ZnCN₂ (I4̄2d) was studied in r2SCAN+rVV10, where its V/N equals 12.8 A^3/atom. Experimentally, it has a volume of 13.16 Å³/atom (293 K, diffraction).
Zn2SnAs2I2 (P-4m2) was studied in r2SCAN+rVV10, where its V/N equals 29.7 A^3/atom.
Within r2SCAN+rVV10, BeAl5C2N3 (R3m) is found to have a V/N of 10.2 A^3/atom.
Within rev-vdW-DF2, SnAs2S2 (R-3m) is found to have a V/N of 22.9 A^3/atom.
Within r2SCAN+rVV10, RhSiSe (P2₁3) is found to have a V/N of 17.0 A^3/atom.
BeWN₂ (P6₃mc) was studied in r2SCAN+rVV10, where its V/N equals 8.8 A^3/atom.
Within r²SCAN, YZnSn (P6₃/mmc) is found to have a V/N of 23.1 A^3/atom.
M'-type YTaO₄ was studied in r²SCAN, where its V/N equals 12.3 A^3/atom. In experiments on it, the volume is 12.21 Å³/atom (diffraction).
CaTiN₂ (I4̄2d) was studied in HSE06, where its V/N equals 14.3 A^3/atom. In experiments on CaTiN2 (Pmmn), the volume is 13.41 Å³/atom (293 K, diffraction).
TiMn₃As₄ (P6₃/mmc) was studied in r²SCAN, where its V/N equals 17.2 A^3/atom.
Zr₃TaC₄ (Cmmm) was studied in r²SCAN, where its V/N equals 12.5 A^3/atom.
Cu₃HfTa₃O₁₁ (C2/c) was studied in r²SCAN, where its V/N equals 11.9 A^3/atom.
Na2BaO (P4/nmm) was studied in r²SCAN, where its V/N equals 29.2 A^3/atom.
WRe14Ru (P-6m2) was studied in r²SCAN, where its V/N equals 14.7 A^3/atom.
TlBiTe₂ (R3̄m) was studied in rev-vdW-DF2, where its V/N equals 35.2 A^3/atom.
Within r²SCAN, Ca₃Lu₂Si₃O₁₂ (Ia3̄d) is found to have a V/N of 12.1 A^3/atom.
Within r²SCAN, Ti₄SiC₃ (R3̄m) is found to have a V/N of 11.5 A^3/atom.
PbBiMnO₄ (P2₁/c) was studied in r2SCAN+U, where its V/N equals 16.1 A^3/atom.
Within r2SCAN+rVV10, CoSn₃F₃ (R3m) is found to have a V/N of 17.3 A^3/atom.
Li₂LuScCO₂ (P2₁/m) was studied in r²SCAN, where its V/N equals 11.0 A^3/atom.
Within PBEsol, Ta₂Cr₄Si₅ (Ibam) is found to have a V/N of 12.6 A^3/atom.
Within r²SCAN, La₄YbSi₃O₁₃ (P6₃) is found to have a V/N of 13.8 A^3/atom.
TiNb₂O₆ (P4₂/mnm) was studied in r²SCAN, where its V/N equals 11.3 A^3/atom.
Within r²SCAN, Cs₇Ag₄ (C2/m) is found to have a V/N of 82.4 A^3/atom.